{"formula": "Ti2In2O7", "sg": "C2/m", "case": "(001) in-plane biaxial strain of -3%", "xc": "r²SCAN", "lowest zone-centre optic mode frequency (negative when imaginary) [1/cm]": 87.91}
{"formula": "CoSb3", "sg": "Im-3", "case": "at a pressure of 0.5 GPa", "measured": "CoSb3 (skutterudite, Im-3) at ambient pressure: band gap 0.03 eV (ultraviolet photoemission spectroscopy)", "xc": "DD-RSH-CAM", "remark": "doubtful: the k-points may have missed a band edge, or a crossing of bands", "computed band gap [eV]": 0.83}
{"formula": "Ba2Al3Ag", "sg": "R-3m", "xc": "rev-vdW-DF2", "ΔE_f [eV atom⁻¹]": -0.25}
{"formula": "Ru5IrNi3", "sg": "P31m", "xc": "GGA-PBEsol", "elastic constant C44 [GPa]": 130.5, "isotropic Poisson ratio (VRH)": 0.275, "aggregate compressional wave velocity V_P [km/s]": 6.315, "polycrystalline transverse sound velocity [km/s]": 3.519, "θ_D from the mean sound velocity [K]": 500.7}
{"formula": "SnSb2O6", "sg": "C2/c", "xc": "mBEEF", "average volume per atom [Å3/atom]": 12.9}
{"formula": "ThCdRb2Se4", "sg": "P2/m", "xc": "r²SCAN+D3(BJ)+SOC", "ΔE_f [eV atom⁻¹]": -1.53}
{"formula": "Nb3V", "sg": "Fm-3m", "xc": "GGA-PBEsol", "lowest zone-centre optic mode frequency (negative when imaginary) [1/cm]": 179.9, "electron-phonon interaction constant lambda": 1.420, "electron mean free path at 300 K [nm]": 2.064}
{"formula": "TiLi2K2Se4", "sg": "C2/m", "xc": "GGA-PBEsol", "bulk modulus [GPa]": 34}
{"formula": "Co2SiGe2", "sg": "P-3m1", "case": "lattice parameters set to Co2GaGe2 values", "xc": "GGA-PBEsol", "lowest zone-centre optic mode frequency (negative when imaginary) [1/cm]": 107.3}
{"formula": "ordered In0.2Ga0.8P0.6As0.4", "sg": "R3m", "xc": "GFN1-xTB (tight binding)", "lowest zone-centre optic mode frequency (negative when imaginary) [1/cm]": 33.00}
{"formula": "Sn4Te5", "sg": "I4/m", "xc": "GGA-PBEsol", "remark": "without LO-TO splitting", "top zone-centre optical mode [1/cm]": 121}
{"formula": "Zr2O", "sg": "P42/mnm", "xc": "r²SCAN", "c-axis resistivity scaling figure of merit (ρ_0λ) [10⁻¹⁶ Ω m²]": 14.33}